Relaxed structures from a DFT study of Sr on Li's site in LiNbO3 (R3c)

They can include metastable forms and reference structures, such as a clean host or a free molecule. Learned potentials proposed many of the starting structures, and made any amorphous part.

A periodic cell (Li15Nb16O48Sr, net moment 1 μB), relaxed in DD-RSH-CAM with forces of up to 0.20 eV/Å left:
80
Lattice="-5.1376 -8.8986 0 -10.2753 0 0 -5.1376 -2.9662 -9.2559" pbc="T T T"
Nb -12.891 -10.321 -8.571
Nb -17.884 -10.355 -8.535
Nb -15.445 -6.017 -8.538
Nb -10.265 -5.972 -8.54
O -9.273 -10.638 -7.723
O -14.852 -4.443 -7.725
O -6.693 -2.717 -7.708
O -14.512 -10.584 -7.632
O -12.277 -8.858 -7.564
O -17.317 -8.848 -7.629
O -14.419 -7.26 -7.635
O -9.258 -7.253 -7.635
O -6.774 -6.181 -7.622
O -11.908 -6.148 -7.633
O -9.672 -4.422 -7.622
O -11.826 -2.776 -7.624
Li -10.268 -8.937 -7.012
Li -12.867 -4.449 -7.005
Li -7.699 -4.425 -7.024
Li -15.395 -8.904 -6.924
Nb -10.247 -2.959 -6.254
Nb -5.146 -2.963 -6.281
Nb -12.81 -7.413 -6.238
Nb -7.705 -7.409 -6.203
O -10.856 -10.328 -5.41
O -6.171 -4.239 -5.404
O -13.803 -3.219 -5.414
O -16.019 -10.349 -5.298
O -8.687 -8.735 -5.342
O -16.379 -7.629 -5.29
O -11.193 -7.62 -5.326
O -13.493 -5.885 -5.346
O -8.341 -5.893 -5.334
O -11.282 -4.241 -5.314
O -8.633 -3.161 -5.342
O -13.841 -8.634 -5.241
Li -12.779 -10.346 -4.698
Li -10.276 -5.909 -4.673
Li -5.164 -5.888 -4.692
Li -12.847 -1.559 -4.688
Nb -10.258 -8.869 -3.955
Nb -12.819 -4.489 -3.999
Nb -7.73 -4.44 -3.954
Nb -15.399 -8.939 -3.936
O -11.868 -9.165 -3.106
O -6.691 -5.694 -3.097
O -4.213 -4.655 -3.061
O -12.306 -2.937 -3.087
O -7.054 -2.921 -3.057
O -4.151 -1.315 -3.053
O -9.633 -7.39 -3.027
O -11.849 -5.761 -3.039
O -9.332 -4.656 -3.04
O -6.727 -9.133 -2.878
O -9.28 -1.264 -2.92
O -14.875 -7.429 -2.845
Li -12.843 -7.473 -2.357
Li -10.348 -2.957 -2.361
Li -7.654 -7.381 -2.333
Li -5.121 -2.983 -2.344
Nb -5.087 -5.817 -1.686
Nb -2.665 -1.527 -1.677
Nb -10.288 -5.929 -1.628
Nb -7.589 -1.561 -1.638
O -13.14 -8.838 -0.784
O -11.348 -2.003 -0.772
O -8.282 -8.896 -0.674
O -11.235 -7.211 -0.693
O -6.356 -6.907 -0.711
O -13.831 -6.179 -0.681
O -8.723 -6.11 -0.677
O -10.91 -4.466 -0.694
O -5.77 -4.326 -0.705
O -3.621 -2.808 -0.696
O -8.693 -2.721 -0.689
O -6.003 -1.711 -0.718
Sr -15.424 -8.869 -0.535
Li -7.668 -4.44 -0.015
Li -2.594 -4.432 -0.014
Li -5.106 -0.031 -0.005

A periodic cell (Li15Nb16O48Sr, net moment 1 μB), relaxed in DD-RSH-CAM:
80
Lattice="-5.1376 -8.8986 0 -10.2753 0 0 -5.1376 -2.9662 -9.2559" pbc="T T T"
Li -12.845 -7.373 -9.246
Li -7.728 -7.404 -9.226
Nb -15.425 -6.065 -8.603
Nb -17.864 -10.363 -8.535
Nb -12.901 -10.289 -8.523
Nb -10.278 -5.926 -8.489
O -9.253 -10.634 -7.715
O -6.72 -2.696 -7.701
O -14.501 -10.581 -7.635
O -17.312 -8.858 -7.631
O -12.221 -8.834 -7.62
O -14.368 -7.267 -7.635
O -9.302 -7.243 -7.637
O -6.853 -6.201 -7.589
O -11.914 -6.136 -7.636
O -14.894 -4.387 -7.626
O -9.639 -4.407 -7.63
O -11.807 -2.791 -7.618
Li -10.24 -8.944 -6.975
Li -12.913 -4.449 -7.008
Li -7.669 -4.435 -7.003
Li -15.4 -8.878 -6.931
Nb -5.105 -3.017 -6.283
Nb -12.86 -7.406 -6.21
Nb -7.664 -7.348 -6.248
Nb -10.28 -2.96 -6.201
O -10.848 -10.321 -5.424
O -8.706 -8.703 -5.359
O -6.182 -4.223 -5.357
O -13.78 -3.22 -5.365
O -16.031 -10.357 -5.3
O -13.847 -8.702 -5.308
O -16.359 -7.633 -5.292
O -11.225 -7.613 -5.333
O -13.493 -5.894 -5.337
O -8.353 -5.879 -5.3
O -11.272 -4.275 -5.323
O -8.653 -3.156 -5.331
Li -12.747 -10.363 -4.712
Li -10.271 -5.945 -4.652
Li -5.179 -5.878 -4.673
Li -12.868 -1.509 -4.689
Nb -10.237 -8.891 -4.018
Nb -7.73 -4.456 -3.954
Nb -15.412 -8.889 -3.893
Nb -12.827 -4.466 -3.947
O -11.857 -9.175 -3.124
O -9.65 -7.397 -3.05
O -6.679 -5.699 -3.081
O -12.267 -2.94 -3.089
O -4.117 -1.324 -3.062
O -11.857 -5.769 -3.045
O -9.336 -4.651 -3.023
O -4.211 -4.669 -3.048
O -7.069 -2.926 -3.039
O -6.714 -9.13 -2.928
O -14.819 -7.418 -2.92
O -9.293 -1.244 -2.927
Li -5.132 -2.967 -2.369
Li -12.806 -7.485 -2.34
Li -7.677 -7.387 -2.334
Li -10.317 -2.949 -2.342
Nb -7.562 -1.538 -1.663
Nb -10.275 -5.946 -1.642
Nb -5.132 -5.788 -1.624
Nb -2.708 -1.548 -1.641
O -13.141 -8.808 -0.797
O -6.316 -6.986 -0.774
O -11.367 -2.006 -0.781
O -8.271 -8.908 -0.694
O -11.228 -7.225 -0.684
O -13.857 -6.168 -0.677
O -8.693 -6.131 -0.685
O -10.939 -4.507 -0.719
O -5.795 -4.336 -0.713
O -3.643 -2.845 -0.724
O -8.691 -2.653 -0.689
O -5.991 -1.715 -0.714
Sr -15.397 -8.928 -0.435
Li -5.114 -0.014 -0.007
